Simulation summary

formula  space group  system  experiment  functional  cell volume per atom [A^3/atom]
tantalum trialuminide (TaAl3)  Fm-3m, #225  -  TaAl3 (I4/mmm): volume = 15.75 Å³/atom (293 K, diffraction)  r2SCAN+SOC  16
PtIrCu2Al6  P3m1, #156  -  -  MACE-MPA-0 (machine-learned potential)  15
MgV2O2F8  C2/m, #12  under biaxial strain of -2% in the (001) plane  -  PET-OMAD-S+D3(BJ) (machine-learned potential)  14
anti-ReO3 copper nitride  -  -  volume = 13.87 Å³/atom (diffraction)  PBEsol+U  14